DFT results

A nanosheet of Hf2ZrS2Se4 (under an in-plane biaxial strain of +2%) was studied in HSE06@PBE, where its theoretical direct band gap equals 1.889 eV.
Na2BaMgPNO8 in P3 (ε_[11-20] = +3.6%, uniaxial) was studied in PBE, where its theoretical direct band gap equals 4.343 eV.
ordered Ge0.75Si0.25 in C2/m (uniaxial strain ∥ [001]: +3%, transverse dimensions constant) was studied in PBEsol (remark: doubtful: the gap is so narrow that the bands may be crossed or inverted), where its theoretical direct band gap equals 0.081 eV.
Within HSE06@PBE, In2Ga6Se5S3 in P3m1 is found to have a theoretical direct band gap of 1.464 eV.
Li2TiWO6 in R3 (at 9 GPa) was studied in HSEsol, where its theoretical direct band gap equals 5.007 eV.
BaCaTi2O6 in P4/mmm (on the lattice of SrCaTi2O6) was studied in LDA, where its theoretical direct band gap equals 2.087 eV.
Within HSE03, a sheet of WMoSe2Te2 is found to have a theoretical direct band gap of 0.616 eV.
When MoSe1.5Te0.5 (alloy, P63/mmc) is measured, the optical gap is 1.42 eV (1 layer, photoluminescence peak). Within HSE06@PBE, ordered MoSe1.5Te0.5 in P3m1 (under biaxial strain of +0.75% in the (0001) plane) is found to have a theoretical direct band gap of 1.601 eV.